Calculated properties

| formula | space group | system | functional | remark | result | lab value |
|---|---|---|---|---|---|---|
| InTi4N3 | No. 194 | - | r²SCAN | - | volume per atom 11.8 Å³/atom | - |
| PbNb2O6 | C2/c | - | HSE06 | - | calculated E_g (direct) 4.01 eV; calculated E_g^SOC 3.94 eV | - |
| CaAl3(211) slab | No. 221 | - | r²SCAN | - | work function φ 3.65 eV | - |
| luzonite-type In3GaAs4 | P-43m | - | HSE06+D3 | - | calculated E_g (direct) 0.76 eV; calculated E_g^SOC 0.63 eV; D_calc 5.72 g/cm3; E_compound − E_competing phases 15 meV atom⁻¹ | In0.75Ga0.25As (alloy, F-43m): band gap = 0.57 eV (12 K, band-to-band photoluminescence peak); In3GaAs4 (alloy, F-43m): band gap = 0.57 eV (13 K, photoluminescence) |
| Ca2AgReO6 | P21/c | (010) surface | r²SCAN | - | surface energy σ 0.71 J/m2 | - |
| melilite-type Pb2ZnSi2O7 | - | - | r²SCAN | - | static dielectric constant ε_0 17.2 | - |
| Na2Mo4O13 | P-1 | - | r²SCAN | - | volume per atom 13.8 Å³/atom | - |
| Cs(H2S)(SeH) | Cm | - | an optimally tuned hybrid (PBE-based, with a spin-orbit correction) | - | calculated difference between the minimum direct gap and the fundamental gap with the optimally tuned hybrid functional 0.04 eV | - |
| BaLa2SnOS | No. 129 | - | r²SCAN+rVV10 | - | D_calc 5.60 g/cm3; E_compound − E_competing phases 26 meV atom⁻¹; E_coh 5.56 eV atom⁻¹; DOS(E_F) 0.15 per eV per atom | - |
| TaNi4Be | R3m | (11-23) surface, no spin | r²SCAN | - | surface energy σ 2.70 J/m2 | - |
| Ga3AsS3 | No. 17 | carriers: holes | HSE06 with spin-orbit coupling where it matters, averaged at 300 K, over all directions | - | average hole effective mass (HSE06) 0.85 m_e | - |
| Na2NiGa6Al20O41 | C2/m | - | r²SCAN | - | largest local moment 1.62 μB; energy advantage of parallel spin alignment over the best alternative arrangement -8 meV per magnetic atom | - |
| B1 ScP(100) slab | - | slab: large | the study of adsorption in HSE06 (starting from r²SCAN's structures) | - | E_ad of H using HSE06 0.37 eV; HSE06 adsorption energy of CO -0.50 eV; atomic hydrogen adsorption energy minus CO adsorption energy with the HSE06 hybrid functional 0.88 eV | - |
| Sc3ZrN | No. 166 | - | r²SCAN | - | compression modulus 89 GPa | - |
| Mg5In4Ga2O8(PO4)4 | C2/m | - | HSE06 | - | calculated E_g (direct) 4.73 eV; calculated E_g^SOC 4.73 eV | - |
| CrTi3N4 | No. 221 | - | r²SCAN | - | D_calc 5.59 g/cm3; E_compound − E_competing phases 20 meV atom⁻¹; E_coh 6.24 eV atom⁻¹; DOS(E_F) 0.38 per eV per atom | - |
| Ca7SnNb8F48 | Cm | - | r²SCAN | - | E_form -3.53 eV atom⁻¹ | - |
| ZnBeTe2(112) slab | No. 115 | - | r²SCAN+rVV10 | - | ionization energy 5.45 eV | - |
| Ti25N26 | No. 166 | - | r²SCAN | - | compression modulus 294 GPa | - |
| L12 Ni3Pd | - | - | r²SCAN | - | E_form 0.04 eV atom⁻¹ | - |
| Y5Ni2Sn | No. 140 | - | r²SCAN | - | D_calc 5.73 g/cm3; E_compound − E_competing phases 34 meV atom⁻¹; E_coh 4.60 eV atom⁻¹; DOS(E_F) 0.91 per eV per atom | - |
| LiCa3AlAs2S2 | R3m | neutral S vacancy, S-rich | r²SCAN+rVV10 | - | ΔE_f 5.41 eV | - |
| Cu9Sb3BTe12 | No. 146 | - | r²SCAN | - | volume per atom 27.0 Å³/atom | - |
| YCo3B2(10-10) slab | No. 191 | - | r²SCAN | - | surface energy σ 2.61 J/m2 | - |
| Zn2TiO4 | No. 148 | point defect H_i | derived from HSE06, and from the study of a defect (r²SCAN, against HSE06's band edges, with one trapped carrier's self-interaction removed), and from the study of a defect (r²SCAN, against HSE06's band edges) | - | H⁺ formation energy at the hydrogen donor level 1.70 eV | - |
| Mn4ScN5 | No. 71 | point defect V_N (q = 0) | r²SCAN | - | ΔM_tot per vacancy 0.17 μB | - |
| CaSn3F12 | No. 2 | - | r²SCAN | - | E_ST (hole) 1.52 eV; single-particle level of the hole polaron measured from the VBM 3.07 eV | - |
| double perovskite La2CoTiO6 | - | - | r²SCAN+U (on a learned potential's structures, which DFT didn't relax again where its forces were small, with any size correction from that potential's own relaxations) | - | migration barrier E_m for 3D O diffusion by the vacancy mechanism 0.83 eV | - |
| MgSc2NbN4 | Cmmm | (201) surface | r²SCAN | - | surface energy σ 1.24 J/m2 | - |
| delafossite CuAlO2 | R-3m | neutral Cu vacancy | r²SCAN | - | ΔM_tot per vacancy 0.00 μB | - |
| TbFeSi | No. 129 | compare: mixture | RPBE | 4f moments left out | largest atomic magnetic moment calculated with the RPBE functional 0.00 μB | - |
| Eu2HfN3 | No. 164 | - | r²SCAN | - | volume per atom 14.4 Å³/atom | - |